Rh-Pt compound RhPt2 (P-3m1, trigonal), biaxially strained by +1.5% in the (0001) plane ({111} in cubic notation); DFT (PBEsol); density of states within about 0.4 eV of the Fermi level: 1.672 states/eV per atom
Si6Ge2CSn3 (Cm, monoclinic); DFT (PBE) (remark: doubtful: it includes the strain energy of another functional's geometry); formation energy: 0.32 eV per atom
Fe3Ni5B4 (Pm); r2SCAN meta-GGA (remark: doubtful: it includes the strain energy of another functional's geometry); formation energy: -0.22 eV per atom
Y2ScAlO6 (yttrium scandium aluminum oxide) (R-3, rhombohedral); DFT (PBEsol); lattice constant a: 5.464 Å; lattice constant c: 13.04 Å; density: 5.109 g/cm³; mean distance to the nearest neighbour: 1.985 Å; shortest distance between two atoms: 1.906 Å
Li2SnN2 (lithium tin nitride) (P-3m1, trigonal); HSE06@PBE; computed band gap: 3.11 eV
Fe-Ru compound FeRu (P4/mmm, tetragonal), (110) surface, 7.3 Å thick; MACE-MPA-0 (machine-learned potential); surface energy: 2.32 J/m²
(10-10)-oriented NiAs-type TiS surface, 5.5 Å thick; r2SCAN meta-GGA; surface energy: 0.95 J/m²
TiCoSi (titanium cobalt silicide) (P31m, trigonal), substitutional Bi on the Si site (next to 3 Co and 6 Ti), 1-in-9 replacement; DFT-LDA (remark: doubtful: it includes the strain energy of another functional's geometry); substitution energy: 3.28 eV
AgSnSe2 (silver tin selenide) (R-3m, rhombohedral), neutral B interstitial defect, 28 atoms/cell; DFT (PBE); largest shift of a host atom: 0.926 Å
BaSr2Ti3O9 (barium strontium titanium oxide) (P-3m1, trigonal), neutral O vacancy (site 2 of 2), 30 atoms/cell; DFT (PBE); mean outward shift of the defect site's first shell of neighbours: 0.188 Å; largest shift of a host atom: 0.190 Å
TiSn2S4Se2 (Cm, monoclinic), substitutional Cl on the Se site (next to 1 Sn and 2 Ti), Cl doping level: 16.7%; PBE+D3(BJ); lattice constant a: 13.19 Å; lattice constant b: 3.622 Å; lattice constant c: 8.740 Å; mean distance from the doped site to its 3 nearest neighbours: 2.697 Å; change in volume per atom: 0.543 %
RbKCl2 (rubidium potassium chloride) (R-3m, rhombohedral), (11-20) surface, 11.3 Å thick; DFT (PBE) (remark: doubtful: it includes the strain energy of another functional's geometry); surface energy: 0.31 J/m²
Hf2TiNiSi4 (hafnium titanium nickel silicide) (Pm, monoclinic); DFT-LDA (remark: doubtful: it includes the strain energy of another functional's geometry); energy of mixing from Ti3NiSi4 and Hf3NiSi4 in the Pm structure: 17.05 meV/atom
WSnSe4 (tungsten tin selenide) (Imma, orthorhombic); DFT (PBEsol); computed band gap: 0.00 eV
MgZn3O4 (magnesium zinc oxide) (Pm, monoclinic), neutral Zn vacancy (site 2 of 3), 32-atom cell, chemical potentials of the pure elements; MACE-MPA-0 (machine-learned potential); formation energy: 4.31 eV
Ni3Sn2Sb2 (C2/m), (001) surface, 5.1 Å film; DFT (PBEsol); surface energy: 0.80 J/m²
Ti-Ta-W compound Ti2TaW3 (P3m1, trigonal), (11-20) surface, 6.7 Å thick; r2SCAN meta-GGA; density of states within about 0.2 eV of the Fermi level: 1.237 states/eV per atom
InAlSbAs (P3m1), neutral In vacancy (next to 4 Sb), 36-atom cell, from the pure elements; DFT (PBEsol) (remark: doubtful); formation energy: 1.09 eV
Ge3Si3N8 (R3, rhombohedral), substitutional Sb on the Ge site, 1-in-6 replacement; HSEsol; computed widest gap near the Fermi level: 1.860 eV; computed gap between filled and empty levels: 0.874 eV; largest spin moment on one atom: 0.211 μB
NbVC (niobium vanadium carbide) (P21/m, monoclinic), (010) surface, 4.5 Å thick; DFT (PBEsol); density of states within about 0.2 eV of the Fermi level: 0.866 states/eV per atom
IrO2 (P42/mnm); DFT (PBE); formation energy: -0.79 eV per atom [measured: formation enthalpy -243 kJ/mol (298 K, Barin thermochemical tables)]
(10-10)-oriented alpha-BeO surface, 4.7 Å thick; DFT-LDA; electron affinity: 1.71 eV [measured: BeO (P63mc): electron affinity 1.5 eV]
NaFeAs (sodium iron arsenide), thin film exposing the (100) face, thickness ≈ 14 Å, indices referred to the ordered cell; DFT (PBEsol) (remark: doubtful); lattice constant a: 3.861 Å; lattice constant b: 6.860 Å; mean distance to the nearest neighbour: 2.486 Å; height between the outermost atoms: 12.56 Å
CaMg7Si4 (calcium magnesium silicide) (P-43m, cubic); revPBE+D3(BJ); computed widest gap near the Fermi level: 0.370 eV; computed gap between filled and empty levels: 0.370 eV
Ta-Nb-Tc compound TaNbTc2 (Fm-3m, cubic), (110) surface, 4.5 Å thick; DFT (PBE); mean distance to the nearest neighbour: 2.580 Å; distance between the film's outermost nuclei: 2.130 Å; shortest distance between two atoms: 2.578 Å
AlGa3N4 (Cm); PET-MAD-S 1.6+D3(BJ) (machine-learned potential); volume: 11.0 Å³ per atom
Ba-Fe-Al compound BaFe2Al9 (P6/mmm, hexagonal), neutral Al self-interstitial, 24 atoms/cell; r2SCAN meta-GGA; largest shift of a host atom: 1.099 Å
(11-20)-oriented wurtzite SiGe surface (P63mc, hexagonal), hydrogen-terminated film, 9.9 Å thick; DFT-LDA (remark: doubtful: it includes the strain energy of another functional's geometry); surface energy relative to the bulk and H2 molecules: 0.120 J/m²
Li-Pt compound LiPt, thin film exposing the (11-20) face, around 8 Å in thickness; DFT (PBEsol); work function: 3.92 eV
Ba2TiSnO6 (Fm-3m), Pb substituting for Sn, 1 in 4; DFT (PBE); substitution energy: 2.70 eV
W2GeSi3 (Amm2), (010) surface, 9.2 Å film; DFT (PBE) (remark: doubtful); density of states within about 0.2 eV of the Fermi level: 0.505 states/eV per atom
In3P2Sb (I-4m2, tetragonal); PET-OMat-S (machine-learned potential); volume: 29.6 Å³ per atom